Simulation summary

compound & symmetry & system & theory & remark & result & expt. \\
\hline
CdSnO3 & C2/m & -1.6% biaxial strain in the (100) plane & LDA & doubtful & mh* (harmonic average over directions) 0.965 m₀ & - \\
B2 TaRu & Pm-3m & - & PBE & - & near-Fermi-level density of states (DOS, window half-width ≈ 0.2 eV) 1.558 states/eV per atom; average band velocity magnitude at EF 3.336 10⁵ m/s & - \\
CoWP & Pnma & at 3 GPa & r2SCAN & - & atomic volume 11.8 Å³ per atom & - \\
rhombohedral ordered GaP0.6As0.4 & R3m & biaxially strained by -2.25% in the (0001) plane & PBE & - & strain energy 12.55 meV/atom; average in-plane normal stress (+ tensile, − compressive) -4.099 GPa & - \\
tetragonal germanium dioxide & - & biaxially strained by +1.6% in the (001) plane & MACE-MPA-0 (machine-learned potential) & - & strain energy 4.640 meV/atom; average in-plane normal stress (+ tensile, − compressive) 4.549 GPa & - \\
tetragonal Mn2FeNi & P4/mmm & +1.5% biaxial (100) strain at constant perpendicular cell length & WC & doubtful & calculated bandgap energy 0.00 eV & - \\
rhombohedral Ga4NPAs2 & R3m & - & PET-MAD-S 1.6 (machine-learned potential) & - & formation enthalpy -0.28 eV atom⁻¹ & - \\
Nb2MoS5Se & - & nanosheet & PBE & doubtful: the gap is so narrow that the bands may be crossed or inverted & calculated bandgap energy 0.10 eV & - \\
hcp aluminum & - & - & PBEsol & - & lowest zone-center optical phonon frequency (negative if imaginary) 146.5 cm^-1 & - \\
post-perovskite calcium iridate & - & at p = 8 GPa & optB88-vdW & - & spin polarization ratio near the Fermi energy -3.79 % & - \\
6H-zinc sulfide & P63mc & ε = -4.5% along [0001], all other strain components zero & PBE & - & average distance from each atom to its closest neighbor 2.309 Å; shortest S–neighbor distance in the first coordination shell 2.307 Å; d_max from S to its first coordination shell 2.330 Å & - \\
21R-silicon carbide & - & biaxially strained by -1.6% in the (0001) plane & PBEsol & - & unit cell dimension a 3.031 Å; length of lattice vector c 53.08 Å; ρ 3.310 g/cc; average distance from each atom to its closest neighbor 1.864 Å; shortest C–neighbor distance in the first coordination shell 1.863 Å; d_max from C to its first coordination shell 1.890 Å & unstrained SiC (21R (ccchcch stacking), R3m): a = 3.073, c = 52.78 Å (hexagonal axes); unstrained SiC (phase not stated): density = 3.16 g/cm³ \\
trigonal YLuAl2O6 & P-3m1 & -3.6% biaxial (0001) strain at constant perpendicular cell length & HSE06@PBE & - & calculated bandgap energy 6.22 eV & - \\
tetragonal ordered CdSe0.5S0.5 & P-4m2 & biaxially strained by +1.5% in the (001) plane & SevenNet-0 (machine-learned potential) & without LO-TO splitting & top zone-centre optical mode 224 cm^-1 & - \\
tetragonal ordered InSb0.5As0.5 & P-4m2 & - & SevenNet-l3i5 (machine-learned potential) & - & elastic tensor component C44 18.93 GPa; ν_VRH 0.327; empirically estimated Vickers hardness 2.436 GPa; longitudinal sound speed in the polycrystalline material 3.421 km s⁻¹; transverse wave speed cT in a polycrystalline solid 1.734 km s⁻¹; elastic-constant Debye temperature TD 180.4 K & - \\
trigonal LuYO3 & P3m1 & - & r2SCAN & - & average electron effective mass 0.80 m₀ & - \\
tetragonal Cu2ZnZrSe4 & I-42m & - & PET-MAD-S 1.6 (machine-learned potential) & - & atomic volume 23.0 Å³ per atom & - \\
tetragonal MoPd2NiGe2 & P-4m2 & biaxially strained by -0.8% in the (100) plane & MACE-MPA-0 (machine-learned potential) & - & strain energy 0.679 meV/atom; average in-plane normal stress (+ tensile, − compressive) -0.931 GPa & - \\
TiTaCo2Si2 & Pmn21 & +1.5% uniaxial strain along [001], other dimensions held & AM05 & - & near-Fermi-level density of states (DOS, window half-width ≈ 0.4 eV) 0.653 states/eV per atom & - \\
Fe2Co4InAl & R-3m & +2.4% biaxial strain in the (0001) plane & PBEsol & - & calculated bandgap energy 0.00 eV & - \\
ordered ReMoS2.5Se1.5 & - & nanosheet & PBE & doubtful & E_vac − E_VBM 4.36 eV & - \\
NiIn2 & Fm-3m & - & LDA & - & near-Fermi-level density of states (DOS, window half-width ≈ 0.2 eV) 0.418 states/eV per atom; average band velocity magnitude at EF 10.12 10⁵ m/s & - \\
NaCl-type strontium sulfide & - & +1% strain applied along the [001] axis & r2SCAN & - & lowest zone-center optical phonon frequency (negative if imaginary) 170.1 cm^-1 & - \\
eulytine (bismuth orthosilicate) & - & -1.6% strain applied along the [001] axis & PET-MAD-S 1.6 (machine-learned potential) & - & atomic volume 14.2 Å³ per atom & unstrained Bi4Si3O12 (I-43d): volume = 14.32 Å³/atom (diffraction) \\